DFT results

The (11-20) surface of wurtzite CdS (P63mc) (8.3 Å film) was studied in HSE06@PBE, where its ionization energy equals 6.8 eV. In experiments on CdS (P63mc), the ionisation energy is 7.21 eV.

Within rev-vdW-DF2, tetragonal PbSnO2 (P4mm) is found to have a volume of 19 Å³/atom.

The (010) surface of orthorhombic In2O3 (Pbcn) (8.4 Å thin film) was studied in HSE06@PBE, where its theoretical smallest direct gap equals 1.524 eV. As measured, In2O3 (Ia-3) has an optical gap of 3.75 eV (direct, undoped).

Within SevenNet-l3i5 (machine-learned potential), Mg5AlZn2 (Amm2) is found to have a volume of 20 Å³/atom.

The (001) surface of NaCl-type SnSe (12.0 Å thin film) was studied in DFT (PBE), where its theoretical band gap equals 0.7 eV. As measured, bulk SnSe (orthorhombic Pnma layered) has a band gap of 0.94 eV (powder, 300 K, diffuse reflectance).

Within DFT (PBE), a 2D form of PbO is found to have an electron affinity of 2.0 eV.

Within DFT (PBEsol), the (10-10) surface of HfCr2 (P63/mmc) (8.6 Å film) is found to have a surface energy of 2.9 J/m2.

triclinic Te4Se5 (P1) was studied in SevenNet-l3i5+D3(BJ) (machine-learned potential), where its volume equals 28 Å³/atom.